- ThSnPo in P4/nmm, #129: r2SCAN+rVV10 density 10.01 g/cm³, cohesive energy 5.06 eV/atom, states at Fermi level 0.188 per eV per atom
- Ra$_{2}$SnO$_{4}$ in I4/mmm, #139: r2SCANh calculated band gap 3.8 eV
- LiCaC$_{2}$N in C2/m, #12: r²SCAN volume 12 Å³/atom
- V4Os2BeSi in P1: r²SCAN density 10.31 g/cm³, cohesive energy 5.87 eV/atom, states at Fermi level 0.49 per eV per atom
- BaCdTe$_{2}$ in I4/mcm, #140: HSE06 calculated band gap 1.8 eV
- Rb$_{2}$Mn$_{3}$SnAs$_{4}$ in C222, #21: r2SCAN+rVV10 density 4.87 g/cm³, energy above competing phases -14 meV/atom, cohesive energy 3.32 eV/atom
- Hf$_{2}$NiP in P2$_{1}$/m, #11: r²SCAN volume 16 Å³/atom
- Gd3CuO6 in Cmc21: r²SCAN energy of formation -2.9 eV/atom
- Li$_{4}$Mn$_{2}$N$_{2}$S in I4/mmm, #139: r2SCAN+rVV10 net moment 0.0 μB/atom
- GeSbAsTe in R3m, #160: vdW-DF3-opt2 volume 27 Å³/atom
- SrPbO$_{3}$ in Pnma, #62: PBE energy of formation -1.7 eV/atom; vs expt.: formation enthalpy -949.4 kJ/mol (powder, 298.15 K, isoperibol solution calorimetry in 6M HCl)
- Y3Pt4Al7 in Immm: r²SCAN volume 18 Å³/atom
- FeBe$_{2}$ in Fd$\bar{3}$m, #227: PBE largest atomic moment 1.86 μB, magnetisation 0.77 T, size of the spin polarisation at Fermi level 15 %, lead of parallel spins over the best other order 62 meV per magnetic atom; vs expt.: FeBe2 (P63/mmc): net moment 0.647 μB/atom (at 5 K, by magnetisation measurements)
- GdIr2Ge2 in I4/mmm: r²SCAN energy of formation -0.8 eV/atom
- LiClO$_{4}$·H$_{2}$O in C2, #5: r2SCAN+rVV10 volume 12 Å³/atom
- BaCa3Si2O8 in P21/m: r²SCAN net moment 0.0 μB/atom
- MgCd2Tl in I4/mmm: r²SCAN density 8.15 g/cm³, cohesive energy 1.47 eV/atom, states at Fermi level 0.34 per eV per atom
- NaPt$_{4}$Be$_{2}$As$_{2}$ in P4/mmm, #123: r2SCAN+rVV10 density 10.99 g/cm³, cohesive energy 4.92 eV/atom, states at Fermi level 0.395 per eV per atom
- LiV2F6 in P312: r2SCAN+U largest atomic moment 2.20 μB, magnetisation 0.59 T, lead of parallel spins over the best other order 9 meV per magnetic atom
- Rb$_{4}$CaCl$_{6}$ in R$\bar{3}$c, #167: r2SCAN+rVV10 calculated band gap 5.7 eV
- BaTiO3 in P41, no spin: r²SCAN volume 13 Å³/atom; vs expt.: BaTiO3 (R3m): volume 12.84 Å³/atom (diffraction)
- Tl$_{4}$TeO$_{5}$ in P4$_{1}$, #76: DD-r2SCANH with spin-orbit coupling excess of the least direct gap over the band gap by DD-r2SCANH 0.00 eV
- Na3Y2GaO6 in C2/m: DD-r2SCANH with spin-orbit coupling calculated band gap 6.6 eV
- NaLa$_{3}$Se$_{5}$ in P6$_{3}$/mcm, #193: HSE06 calculated band gap 1.3 eV